First-principles data

With r2SCAN+D3(BJ), we obtain for C13H9NSe (P212121) (at 2 GPa) (remark: without LO-TO splitting) a top zone-centre optical mode of 3239 1/cm.

Calculations on Ni₂CoTiGe₂ (#99) with DFT-HSE06 (remark: doubtful) yield a volume per atom of 13.7 Å^3/atom.

Calculations on In7AlP8 (Amm2) with DFT-r2SCAN yield a ρ of 4.473 g/cm3, an average distance from each atom to its closest neighbor of 2.495 Å, a cell parameter a of 8.278 Å, a b lattice parameter of 8.277 Å, a c of 11.69 Å and an avg. NN distance at the P site (4 neighbors) of 2.534 Å.

Calculations on Ti₃ZrSe₈ (#166) with rVV10 yield an elastic tensor component C33 of 40.17 GPa, an elastic tensor component C44 of 2.92 GPa and a Poisson's ratio (Voigt–Reuss–Hill average) of 0.325.

With DFT-r2SCAN, we obtain for TlCu₂BSe₄ (#40) a DOS within ~0.4 eV of EF of 0.224 states/eV per atom.

Calculations on Cs4Ca4AsPSb2 (Aem2) with LAK yield a theoretical energy gap of 1.95 eV.

With GAM, we obtain for CH₆BF₄N₃ (#160) an electron effective mass m* of 2.32 mₑ.

With DFT (LDA), we obtain for Mn₂GeSe₄ (#121) (uniaxial strain ∥ [001]: -0.8%) a theoretical energy gap of 0.56 eV.

With DFT-PBEsol, we obtain for Ir₇Cr (#225) ((111) in-plane biaxial strain of -1.5%) an average in-plane normal stress (+ tensile, − compressive) of -13.48 GPa.

With DFT-PBEsol, we obtain for GaMn₄Si₃ (#146) a DOS within ~0.2 eV of EF of 0.651 states/eV per atom, a spin polarization near EF of -30.08 % and a maximum local spin moment of 1.367 Bohr magnetons.

Experiment gives AgGaSe2 (chalcopyrite, I-42d) a refractive index of 2.57. Calculations on AGSe (#84) with DFT-PBEsol yield an E_onset (α = 10 μm⁻¹) of 2.745 eV, a power reflection coefficient at 589 nm of 22.73 %, a refractive index at 589 nm of 2.822, an extinction coefficient k at 589 nm of 0.000, a refractive index at 193 nm of 1.933 and an extinction coefficient k at 193 nm of 2.012.

With DFT-HSE06, we obtain for Al₂Ga₄N₃AsP₂ (#146) (biaxially strained by +2.4% in the (0001) plane, cell otherwise fixed) a theoretical energy gap of 0.00 eV.

In the lab, Cd2SnO4 (Pbam) shows a volume of 12.51 Å³/atom (diffraction). With DFT-PBEsol, we obtain for cadmium stannate (#12) a volume per atom of 13.4 Å^3/atom.

With DFT-r2SCAN, we obtain for AuIn₃Sr₄N₄ (#107) (biaxially strained by +1.5% in the (001) plane, cell otherwise fixed) an average distance from each atom to its closest neighbor of 2.245 Å, a distance from gold to the closest atom in its first coordination shell of 2.095 Å and a d_max from Au to its first coordination shell of 2.095 Å.

With rVV10, we obtain for C₇H₇ClO₄ (#2) (biaxially strained by +4.5% in the (010) plane, cell otherwise fixed) (remark: doubtful: the cell isn't fully relaxed) a harmonic average of the effective mass of holes over crystal directions of 5.938 mₑ, a strain energy Es of 3.277 meV per atom and an average in-plane normal stress (+ tensile, − compressive) of 0.956 GPa.

With GW (G0W0 from r2SCAN), we obtain for C28H32ZnO9 (C2) a theoretical lowest direct bandgap of 5.045 eV.

Calculations on IrCo2 (P-3m1) with DFT (LDA) yield a theoretical energy gap of 0.00 eV.

With DFT (LDA), we obtain for NbMnAl (P63/mmc) a net magnetization of 0.60 μB/atom.

Calculations on HfPbAg₂O₄ (#187) with PET-OMat-S (machine-learned potential) yield a volume per atom of 17.1 Å^3/atom.

With rVV10, we obtain for CH₃F₂NOS (#2) ((100) in-plane biaxial strain of -1%) a volume per atom of 11.0 Å^3/atom.

Calculations on ScSrS₂ (#123) with DFT-PBEsol yield a DOS within ~0.4 eV of EF of 0.442 states/eV per atom and a ΔE vs. R3̄m order of 159.5 meV per atom.

With rVV10, we obtain for silicon disulfide (#137) (keeping the GeS₂ lattice) an elastic tensor component C33 of 22.68 GPa and a Poisson's ratio (Voigt–Reuss–Hill average) of 0.200.

Calculations on AgCuAuSn (Pmmm) with rVV10 yield a DOS within ~0.2 eV of EF of 0.320 states/eV per atom.

With DFT-PBEsol, we obtain for ScZn₂PN₄ (#82) a B0 of 175 GPa.

With MS-PBEl, we obtain for Pt₂LaSrP₂ (#164) ((0001) in-plane biaxial strain of +2%) a volume per atom of 22.2 Å^3/atom.

Calculations on eta-manganese(II) nitride (#139) (ferromagnetic (110) sheets with alternating magnetization) with DFT-HSE06 yield a net magnetization of 0.00 μB/atom.

With DFT-HSE06, we obtain for RbTeO₄F (#2) a theoretical energy gap of 4.41 eV.

With HLE17, we obtain for Cd₃N (#187) a theoretical energy gap of 0.00 eV.

With r2SCAN+rVV10, we obtain for carbon disulfide (#136) (at 1 GPa) an electron effective mass m* of 0.96 mₑ.

Calculations on Fe₂Rb₆O₅ (#8) with MACE-MPA-0 (machine-learned potential) yield a volume per atom of 24.1 Å^3/atom.

Calculations on SrPdSb2O6 (R3) with DFT-r2SCAN yield an electron effective mass m* of 1.14 mₑ.

Calculations on Al₆GaInSb₈ (#8) with DFT-r2SCAN yield a volume per atom of 30.1 Å^3/atom.